Calculated properties

HfSc3Ir2 (space group Fmm2, no. 42), same cell size and shape as HfSc3Co2 / DFT-PBEsol (remark: without LO-TO splitting) / highest Γ-point phonon frequency 284 cm^-1
SrThCl6 (space group R-3, no. 148), [11-20], [0001] shear strain component = +2.25% / DFT-HSE06 (remark: doubtful: the k-points may have missed a band edge, or a crossing of bands) / theoretical bandgap 6.6 eV
PbSi3Ge4 (space group R3m), -2.25% biaxial strain in the (0001) plane, other dimensions held / DFT-HSE06 / near-Fermi-level density of states (DOS, window half-width ≈ 0.2 eV) 0.108 states/eV per atom / strain energy 13.13 meV per atom / mean biaxial stress (tension positive) -4.198 GPa
NbPtS2Se2 (space group P-3m1) / BEEF-vdW (remark: doubtful: it relaxed to a cell whose proportions differ from the given one's by over 8%) / incompressibility 23 GPa
Ti6CoCuRh4 (space group I4/mmm, no. 139) / DFT (LDA) / near-Fermi-level density of states (DOS, window half-width ≈ 0.4 eV) 1.259 states/eV per atom / spin polarization near EF 3.42 % / largest atomic spin magnetic moment 0.557 μB
MgScCuPt (space group P4mm) / DFT (LDA) / V/N 16 Å3/atom
MgHg2Zn2Se5 (space group I-4m2, no. 119) / TASK / average electron effective mass 0.14 m₀
LaIrPt (space group P-6m2, no. 187) / DFT-PBEsol / Debye temperature derived from elastic moduli 214.2 K
Co2RhNi3Cd6 (space group Immm, no. 71), same cell size and shape as Co2RhNi3Zn6 / DFT-r2SCAN / near-Fermi-level density of states (DOS, window half-width ≈ 0.4 eV) 0.575 states/eV per atom
BaFeRhP2 (space group I-4m2, no. 119) / TPSS / V/N 19 Å3/atom
Mg3Hf2TiIr3Ga3 (space group Imm2, no. 44), (001) biaxial strain, ε = +3.6% / DFT-PBEsol / lowest zone-center optical phonon frequency (negative if imaginary) 40.91 cm^-1
H3S2 (space group P1, no. 1), pressurized to 1.5 GPa / HSE06+D3 / maximum distance from S to its first-shell neighbors 1.352 Å / change in cell volume -16.05 %
Ta2NbRh9 (space group P-3m1, no. 164) / DFT-PBEsol (remark: without LO-TO splitting) / highest Γ-point phonon frequency 260 cm^-1
CdMg5S5Se (space group P3m1) / DFT-PBEsol (remark: without LO-TO splitting) / highest Γ-point phonon frequency 393 cm^-1
InAsSnS (space group R3m, no. 160) / PET-OMat-S (machine-learned potential) / lowest zone-center optical phonon frequency (negative if imaginary) 54.29 cm^-1
trigonal dilithium hexafluorozirconate / SCAN / theoretical smallest valence-to-conduction band gap at the same k-point 7.510 eV
Ba2LaO3F (space group P4/nmm) / SevenNet-l3i5+D3(BJ) (machine-learned potential) (remark: without LO-TO splitting) / highest Γ-point phonon frequency 526 cm^-1
YZnSbS (space group R-3m, no. 166) / DD-RSH-CAM / theoretical smallest valence-to-conduction band gap at the same k-point 0.865 eV
SrPt2Al (space group R-3m, no. 166) / DFT-r2SCAN / unit-cell edge length a 4.327 Å / cell parameter along the c axis 16.24 Å / mass density 9.550 g/cc / avg. NN distance rNN 2.740 Å
SiO2 (silicon(IV) oxide) (space group Ibam, no. 72) / DFT-r2SCAN / maximum distance from O to its first-shell neighbors 1.622 Å
Cd2GeTe4 (space group I-4, no. 82), same cell size and shape as Hg2GeTe4 / DFT-HSE06 (remark: without LO-TO splitting) / highest Γ-point phonon frequency 242 cm^-1
MoRh2 (space group Cmcm) / DFT (LDA) / near-Fermi-level density of states (DOS, window half-width ≈ 0.2 eV) 0.715 states/eV per atom
CdPtSn2O6 (space group Cmmm, no. 65), pressurized to 6 GPa / PET-OMat-S (machine-learned potential) / V/N 13 Å3/atom
Ca4TaNbAs6 (space group C2, no. 5) / MGGAC / near-Fermi-level density of states (DOS, window half-width ≈ 0.4 eV) 0.131 states/eV per atom
BaAuAs (space group P6_3/mmc, no. 194) / DFT-PBEsol / mass density 8.495 g/cc / avg. NN distance rNN 2.893 Å / unit-cell edge length a 4.529 Å / cell parameter along the c axis 9.005 Å / average nearest-neighbor distance at the 12-coordinate Ba site 3.451 Å [measured: a = 4.535, c = 9.027 Å (diffraction)]
HfPtZn2 (space group F-43m, no. 216) / DFT-r2SCAN / V/N 16 Å3/atom
MoAlSb (space group I4mm, no. 107) / DFT-PBEsol / near-Fermi-level density of states (DOS, window half-width ≈ 0.2 eV) 0.122 states/eV per atom / modulus of rigidity (Hill average) 123.8 GPa / modulus of elasticity (Hill average) 293.7 GPa / elastic stiffness coefficient c11 283.1 GPa / elastic stiffness coefficient c12 95.88 GPa / elastic stiffness coefficient c13 83.86 GPa
KTl2AlF6 (space group Fm-3m, no. 225) / SevenNet-l3i5 (machine-learned potential) (remark: doubtful: the cell is unstable against strain in DFT) / elastic stiffness coefficient c11 76.30 GPa / elastic stiffness coefficient c12 23.17 GPa / elastic stiffness coefficient c44 -0.67 GPa
NbAu4 (space group I4/m), -1.6% uniaxial strain along [001] / PET-OMat-S (machine-learned potential) / lowest zone-center optical phonon frequency (negative if imaginary) 68.84 cm^-1
α-titanium, +0.5% uniaxial deformation along [11-20] / DFT-HSE06 (remark: without LO-TO splitting) / highest Γ-point phonon frequency 178 cm^-1
SrSn4Se5 (space group Immm, no. 71), -1% uniaxial deformation along [010] / DFT-PBEsol / V/N 27 Å3/atom
Rb2AgIrCl6 (space group I4/m) / DFT-HSE06 / theoretical bandgap 2.5 eV